P2 Sc1 Si2 Zr1 in #99 by r2SCAN → calculated density 4.067 g cm⁻³, mean nearest-neighbour distance 2.596 angstrom, unit-cell parameter a 3.587 angstrom, cell length c 8.070 angstrom, mean distance d_avg of the 9 nearest atoms from the P site 2.954 angstrom
Al1 La1 Pt2 in #166 by HSE06 → E_form -1.26 eV atom⁻¹
Ba1 Cu1 Sb1 in #63 by r2SCAN → volume 29.2 Å^3/atom
Al1 In3 P3 Sb1 in #8 by SevenNet-l3i5 (machine-learned potential) (remark: without LO-TO splitting) → top zone-centre optical mode 387 cm⁻¹
Au1 O4 Sb1 in #82 by LDA → electron band mass 0.46 mₑ
Ga2 Mn4 Ta1 V1 in #139 by r2SCAN+rVV10 (remark: doubtful) → net magnetic moment μ 1.02 μB/atom
CrB-type ScSi in #63, -1% uniaxial deformation along [010] by HISS → lowest ω_opt(Γ) (< 0 if imaginary) 200.9 cm⁻¹
MnBi2O6 in P-31m by r2SCAN (remark: not the ground state) → calculated density 8.413 g cm⁻³, mean nearest-neighbour distance 2.011 angstrom, unit-cell parameter a 5.465 angstrom, cell length c 4.342 angstrom, average distance d_avg from Bi to the 6 nearest atoms 2.230 angstrom
Ge2 Pb1 Si8 Sn1 in #1, under biaxial strain of +2.4% in the (010) plane by LDA → volume 22.8 Å^3/atom
As2 O7 Zn2 in #15 by HSE06 → calculated VBM–CBM gap 4.18 eV
Ba1 Br1 H3 Sr1 in #12 by PBEsol → E_form -1.06 eV atom⁻¹
Ba6 Mg1 O8 Zn1 in #155 by r2SCAN → average high-frequency dielectric constant 3.912, zero-frequency electronic refractive index (directional average) 1.978, signed birefringence (nε − nω) 0.010
Al2 Se5 in #12, -3% uniaxial deformation along [010] by r2SCAN+D3(BJ) → lowest ω_opt(Γ) (< 0 if imaginary) 22.56 cm⁻¹
Cr1 Rh2 in #194 by LDA → E_form -0.11 eV atom⁻¹
C1 Ti1 W1 in #31 by PBEsol → volume 12.3 Å^3/atom
Mg2 Sc2 Zr1 in #139 by r2SCAN+SOC → E_form -0.06 eV atom⁻¹
Cs1 F7 Lu1 Y1 in #38 by PBEsol → static dielectric constant 8.2
RhAg4 in I4/m, +2.4% uniaxial strain along [001], other dimensions held by r2SCAN → mean nearest-neighbour distance 2.829 angstrom, minimum distance from Rh to its nearest neighbors 2.843 angstrom, maximum first-shell bond length around rhodium 2.887 angstrom
rock-salt ZrN in #225, ε_biax = +1.6% in the (110) plane, all other strains zero by r2SCAN → electron-phonon coupling strength λ 0.919, 300 K electron mean free path 4.146 nm [lab value: unstrained ZrN (Fm-3m): electron–phonon coupling constant = 0.6266 (by McMillan's formula)]
Ca2 Ni2 Re1 in #12 by HSE06 → calculated VBM–CBM gap 0.00 eV
Ge2 Ni1 in #58 by r2SCAN → density of electronic states g(E) within roughly 0.2 eV on either side of the Fermi level 0.352 states/eV per atom
Mg1 S1 in #136, ε_biax = +2% in the (110) plane, all other strains zero by DSH → calculated minimum direct band gap 5.268 eV
Cu1 Ni3 in #123 by HSE06 → lowest ω_opt(Γ) (< 0 if imaginary) 142.0 cm⁻¹
Pb3HgSeTe3 in Amm2 by PET-OMAD-S (machine-learned potential) → modulus of rigidity (Hill average) 13.17 GPa, E_VRH 33.77 GPa, ν (Hill average) 0.282, vL (polycrystal) 2.278 km/s, transverse wave speed cT in a polycrystalline solid 1.255 km/s, ΘD (elastic) 131.3 K